First-principles data

formula; symmetry; system; expt.; functional; remark; result
CrP (chromium phosphide); No. 194; (11-20) surface plane, 6.0 Å film; -; LDA; doubtful; electronic density of states near the Fermi level (within about 0.2 eV) 1.006 states/eV per atom
Al2AsSb; R3m; neutral Al-on-As antisite, 28-atom cell, from the pure elements; -; r2SCAN; doubtful: it includes the strain energy of another functional's geometry; formation enthalpy 3.4 eV
AlIn3N4; P3m1; -; -; RPBE; doubtful: it includes the strain energy of another functional's geometry; formation energy per atom -0.1 eV atom⁻¹
CaGaN; No. 129; -; volume = 16.05 Å³/atom (diffraction); PET-MAD-S 1.6 (machine-learned potential); -; volume per atom 16 A^3/atom
AgCoAlO3; No. 44; -; -; r2SCAN; not the ground state; maximum spin magnetic moment on a single atom 2.443 μB
rock-salt ZnO; Fm-3m; (001) surface, 12.8 Å film; -; WC; doubtful: it includes the strain energy of another functional's geometry; surface formation energy 0.8 J m-2
ZrSiC2; No. 186; -; -; PET-OMAD-S (machine-learned potential); -; volume per atom 13 A^3/atom
CuNi2I6; No. 12; 2D form, 1 layer; -; PBE+D3(BJ); not the ground state; total magnetic moment per atom 0.4 μ_B/atom